{"formula": "C3Si", "sg": "P-4m2", "case": "+1% biaxial strain in the (001) plane", "xc": "RPBE", "static dielectric constant": 8.8}
{"formula": "rocksalt zirconium mononitride", "sg": "Fm-3m, No. 225", "xc": "DFT-PBE", "density of states within about 0.2 eV of the Fermi level [states/eV per atom]": 0.338, "mean Fermi velocity [10⁵ m/s]": 10.13}
{"formula": "TaMoP2Cl2", "sg": "P-6m2, No. 187", "xc": "PBE+D3(BJ)", "density of states within about 0.2 eV of the Fermi level [states/eV per atom]": 0.658}
{"formula": "NaMgBO3", "sg": "C2/c, No. 15", "case": "uniaxial [100] strain of -0.5%", "xc": "HSE06@PBE", "calculated band gap [eV]": 5.38}
{"formula": "TaTi3C4", "sg": "Pm-3m", "xc": "DFT-PBE", "volume [Å³/atom]": 10.5}
{"formula": "Y3Si6N11", "sg": "P4bm", "xc": "DFT-PBEsol", "volume [Å³/atom]": 11.8}
{"formula": "K2BiSbO6", "sg": "R3", "case": "-4.5% biaxial strain in the (10-10) plane, other dimensions held", "xc": "PBE0@PBE", "calculated band gap [eV]": 3.96}
{"formula": "MgCdPb2O4", "sg": "P4mm", "xc": "DFT (LDA)", "remark": "doubtful: it includes the strain energy of another functional's geometry", "formation energy [eV/atom]": -1.45}
{"formula": "Pb2Si3C5", "sg": "R3m, No. 160", "xc": "PET-OMAD-S (machine-learned potential)", "formation energy [eV/atom]": 0.68}
{"formula": "thallium monotelluride", "sg": "I4/mcm, No. 140", "case": "(100) biaxial strain, ε = -2%", "xc": "MACE-MPA-0 (machine-learned potential)", "volume [Å³/atom]": 34.3, "measured": "unstrained TlTe (I4/mcm): volume 32.37 Å³/atom (diffraction)"}
{"formula": "half-Heusler LiMgBi", "xc": "revPBE", "remark": "without LO-TO splitting", "highest zone-center phonon [cm-1]": 246}
{"formula": "TaSbS5", "sg": "I4mm, No. 107", "xc": "DFT-r2SCAN", "formation energy [eV/atom]": -0.23}